Ta<sub>2</sub>V<sub>3</sub>CN<sub>4</sub> (P3m1, no. 156) was studied in PBE, where its density of states within about 0.2 eV of the Fermi level equals 0.374 states/eV per atom.
Within r2SCAN, a sheet of Ta2CS2 is found to have a density of states within about 0.2 eV of the Fermi level of 0.264 states/eV per atom.
Within r2SCAN, Ti<sub>4</sub>Co<sub>5</sub>Ni (P4/mmm, no. 123) (+1% (110) biaxial strain) is found to have a density of states within about 0.2 eV of the Fermi level of 0.711 states/eV per atom, a spin polarisation near the Fermi level of -3.89 % and a largest spin moment on one atom of 1.641 μB.
In experiments on HfN (Fm-3m), the shear modulus is 141 GPa (isotropic average), the Young's modulus is 498 GPa (rock salt, orientation average from single-crystal elastic constants), the C12 is 119 GPa (295 K, neutron scattering) and the C44 is 150 GPa (295 K, neutron scattering). Within PBE, rock-salt HfN (Fm-3m) is found to have a density of states within about 0.2 eV of the Fermi level of 0.312 states/eV per atom, a mean Fermi velocity of 10.65 10⁵ m/s, a shear modulus (Hill average) of 155.2 GPa, a Young's modulus (Hill average) of 390.1 GPa, an elastic constant C12 of 111.7 GPa and an elastic constant C44 of 117.6 GPa.
Mn2GaAlPb2 (P4mm) (on the lattice of Mn2GaAlSn2) was studied in r2SCAN, where its density of states within about 0.2 eV of the Fermi level equals 0.516 states/eV per atom, its spin polarisation near the Fermi level equals -32.61 % and its largest spin moment on one atom equals 3.463 μB.
Within RPBE, Pt<sub>2</sub>Ge (P6<sub>3</sub>/mmc, no. 194) is found to have a density of states within about 0.2 eV of the Fermi level of 0.518 states/eV per atom.
Within PBEsol, Pb<sub>2</sub>NbTiO<sub>6</sub> (P4/mmm, no. 123) (+2.4% (110) biaxial strain) (remark: doubtful: the k-mesh, or the interpolation on it, may be too coarse) is found to have a density of states within about 0.2 eV of the Fermi level of 0.241 states/eV per atom.
PbSi3CGe3 (Pmm2) was studied in AM05, where its density of states within about 0.2 eV of the Fermi level equals 0.215 states/eV per atom.
GeGaSbSe4 (I-4m2) was studied in PBEsol, where its density of states within about 0.2 eV of the Fermi level equals 0.180 states/eV per atom.
Within revPBE, WMo2Ni2 (C2/m) is found to have a density of states within about 0.2 eV of the Fermi level of 0.677 states/eV per atom.
zirconium diselenide (I4<sub>1</sub>/amd, no. 141) was studied in PBEsol, where its density of states within about 0.2 eV of the Fermi level equals 0.118 states/eV per atom and its energy relative to the P21/c structure equals 77.43 meV/atom.
Within revPBE, FePt2Ni (Pmmm) is found to have a density of states within about 0.2 eV of the Fermi level of 1.037 states/eV per atom, a mean Fermi velocity of 3.069 10⁵ m/s, a spin polarisation near the Fermi level of -49.41 % and a largest spin moment on one atom of 3.111 μB.